Calculations on BaIP (space group Cc) (biaxially strained by +2.4% in the (010) plane) with DFT-PBE yield a cell length a of 10.39 Å, a length of lattice vector b of 4.948 Å, a cell length c of 9.893 Å, a density of 4.351 g/cm^3, an average nearest-neighbor distance of 2.884 Å and a shortest I nearest-neighbour distance of 2.635 Å. With rev-vdW-DF2, we obtain for AlB3N4 (space group P-6m2) a cell length a of 2.710 Å, a cell length c of 13.49 Å, a density of 2.234 g/cm^3 and an average nearest-neighbor distance of 1.565 Å. With PBE+U, we obtain for La2MnO7Ti (space group Cmc21) a cell length a of 3.933 Å, a length of lattice vector b of 25.61 Å and a cell length c of 5.520 Å. With PBE+D3(BJ), we obtain for WSSe (space group P-3m1) (-1% biaxial strain in the (0001) plane) a cell length a of 3.182 Å, a cell length c of 25.00 Å, a density of 8.938 g/cm^3, an average nearest-neighbor distance of 2.446 Å, a shortest Se nearest-neighbour distance of 2.524 Å and a maximum distance from Se to its first-shell neighbors of 2.524 Å. With DFT-PBEsol, we obtain for TiAl (titanium aluminide) (space group P-6m2) a cell length a of 2.848 Å, a cell length c of 4.621 Å, a density of 3.829 g/cm^3 and an average nearest-neighbor distance of 2.836 Å. Experiment gives TiAl (P4/mmm) a density of 3.8 g/cm³. Calculations on Pt2Se6Sn (space group P-3m1) (+2% uniaxial strain parallel to [0001]) with PBE+D3(BJ) yield a cell length a of 3.784 Å, a cell length c of 15.92 Å, a density of 8.264 g/cm^3, an average nearest-neighbor distance of 2.593 Å, a shortest Pt nearest-neighbour distance of 2.525 Å and a maximum distance from Pt to its first-shell neighbors of 2.535 Å. Calculations on CNNbTa (space group P-6) (biaxially strained by -0.75% in the (11-20) plane) with DFT-PBE yield a cell length a of 5.256 Å, a cell length c of 5.876 Å, a density of 10.55 g/cm^3, an average nearest-neighbor distance of 2.103 Å, a shortest N nearest-neighbour distance of 2.035 Å and a maximum distance from N to its first-shell neighbors of 2.230 Å. With DFT-r2SCAN, we obtain for Al2O3 (alumina) (space group R3m) a cell length a of 3.003 Å, a cell length c of 17.34 Å, a density of 3.751 g/cm^3 and an average nearest-neighbor distance of 1.864 Å. Measurements on Al2O3 (phase not stated) find a density of 4 g/cm³ (fibre). Calculations on bcc iron (under an applied pressure of 8 GPa) with DFT-PBE yield a cell length a of 2.802 Å, a density of 8.430 g/cm^3, an average nearest-neighbor distance of 2.427 Å, a shortest Fe nearest-neighbour distance of 2.427 Å, a maximum distance from Fe to its first-shell neighbors of 2.427 Å and a (V − V_0)/V_0 of -3.511 %. Experimentally, Fe (alpha, Im-3m) at ambient pressure has a density of 7.874 g/cm³. Experimentally, Fe (δ, bcc, Im-3m) at ambient pressure has a = 2.94 Å (high-temperature phase, above 1403 C). Calculations on Ba4O12SbScTa2 (space group P4/mmm) with DFT-PBEsol yield a cell length a of 5.837 Å, a cell length c of 8.373 Å, a density of 7.391 g/cm^3, an average nearest-neighbor distance of 2.180 Å, a shortest Sc nearest-neighbour distance of 2.009 Å and a maximum distance from Sc to its first-shell neighbors of 2.227 Å. Calculations on B2CoFe4Si (space group I4/mcm) with DFT-PBE yield a cell length a of 5.453 Å and a cell length c of 10.30 Å. With DFT-r2SCAN, we obtain for PbSSnTe (space group P4/mmm) (under an applied pressure of 1 GPa) a cell length a of 4.387 Å, a cell length c of 6.146 Å, a density of 6.819 g/cm^3, an average nearest-neighbor distance of 3.073 Å, a shortest Sn nearest-neighbour distance of 3.073 Å and a maximum distance from Sn to its first-shell neighbors of 3.102 Å. With DFT-PBEsol, we obtain for half-Heusler lithium zinc arsenide a cell length a of 5.883 Å, a density of 4.804 g/cm^3 and an average nearest-neighbor distance of 2.547 Å. In experiments on it, a = 5.924 Å (fluorite) and the density is 4.58 g/cm³ (zincblende). With DFT-PBEsol, we obtain for HfGeO4 (space group I41/a) (+1.5% biaxial strain in the (001) plane) a cell length a of 4.915 Å, a cell length c of 10.31 Å, a density of 8.399 g/cm^3, an average nearest-neighbor distance of 1.851 Å, a shortest Ge nearest-neighbour distance of 1.792 Å and a maximum distance from Ge to its first-shell neighbors of 1.792 Å. Measurements on unstrained HfGeO4 (I41/a) find a = 4.862, c = 10.497 Å. With DFT-PBEsol, we obtain for AgCu2Sn (space group Amm2) (biaxially strained by -1% in the (100) plane) a cell length a of 4.422 Å, a length of lattice vector b of 5.607 Å, a cell length c of 9.859 Å, a density of 9.611 g/cm^3, an average nearest-neighbor distance of 2.687 Å and a shortest Ag nearest-neighbour distance of 2.694 Å. Calculations on B6N5P (space group R3) (biaxially strained by -1.2% in the (0001) plane) with DFT-PBEsol yield a cell length a of 4.562 Å, a cell length c of 13.28 Å, a density of 3.451 g/cm^3, an average nearest-neighbor distance of 1.595 Å, a shortest P nearest-neighbour distance of 1.807 Å and a maximum distance from P to its first-shell neighbors of 1.816 Å. Calculations on AsCdGeN (space group P3m1) (under an applied pressure of 3 GPa) with DFT-PBE yield a cell length a of 3.751 Å, a cell length c of 6.339 Å, a density of 5.890 g/cm^3, an average nearest-neighbor distance of 2.096 Å, a shortest Cd nearest-neighbour distance of 2.258 Å and a maximum distance from Cd to its first-shell neighbors of 2.258 Å. With DFT-PBE, we obtain for CeCuO4Sr (space group I4mm) (under an applied pressure of 10 GPa) a cell length a of 3.688 Å, a cell length c of 12.75 Å, a density of 6.801 g/cm^3, an average nearest-neighbor distance of 2.057 Å, a shortest O nearest-neighbour distance of 1.852 Å and a maximum distance from O to its first-shell neighbors of 2.349 Å. With DFT (LDA), we obtain for BaFe2Se3 (space group Cmcm) a cell length a of 8.817 Å, a length of lattice vector b of 10.66 Å, a cell length c of 5.255 Å, a density of 6.532 g/cm^3 and an average nearest-neighbor distance of 2.409 Å. With DFT-PBEsol, we obtain for layered α-lithium aluminate (biaxially strained by -1% in the (0001) plane) a cell length a of 2.775 Å, a cell length c of 14.22 Å, a density of 3.462 g/cm^3, an average nearest-neighbor distance of 1.951 Å, a shortest Li nearest-neighbour distance of 2.090 Å and a maximum distance from Li to its first-shell neighbors of 2.090 Å. Experiment gives unstrained LiAlO2 (α, R-3m) a = 2.8, c = 14.216 Å and a density of 3.41 g/cm³. With PBE+D3(BJ), we obtain for Ga2SeTe (space group P-6m2) (under an applied pressure of 1 GPa) a cell length a of 3.912 Å, a cell length c of 15.89 Å, a density of 5.457 g/cm^3, an average nearest-neighbor distance of 2.500 Å, a shortest Se nearest-neighbour distance of 2.515 Å and a maximum distance from Se to its first-shell neighbors of 2.515 Å. With DFT-PBE, we obtain for BiSb5Tl6 (space group P-4m2) a cell length a of 4.833 Å, a cell length c of 20.48 Å, a density of 7.096 g/cm^3, an average nearest-neighbor distance of 2.952 Å, a shortest Tl nearest-neighbour distance of 2.945 Å and a maximum distance from Tl to its first-shell neighbors of 3.012 Å. With DFT-PBEsol, we obtain for CsF6KPt (space group F-43m) (+2% uniaxial strain parallel to [111]) a cell length a of 8.729 Å, a density of 4.806 g/cm^3, an average nearest-neighbor distance of 2.189 Å, a shortest F nearest-neighbour distance of 1.951 Å, a maximum distance from F to its first-shell neighbors of 1.952 Å and a strain averaged over the two transverse directions of -0.594 %. Calculations on MnZn (space group Pm-3m) with DFT-PBEsol yield a cell length a of 2.941 Å, a density of 7.852 g/cm^3 and an average nearest-neighbor distance of 2.547 Å. Experimentally, it has a = 3.07 Å (diffraction).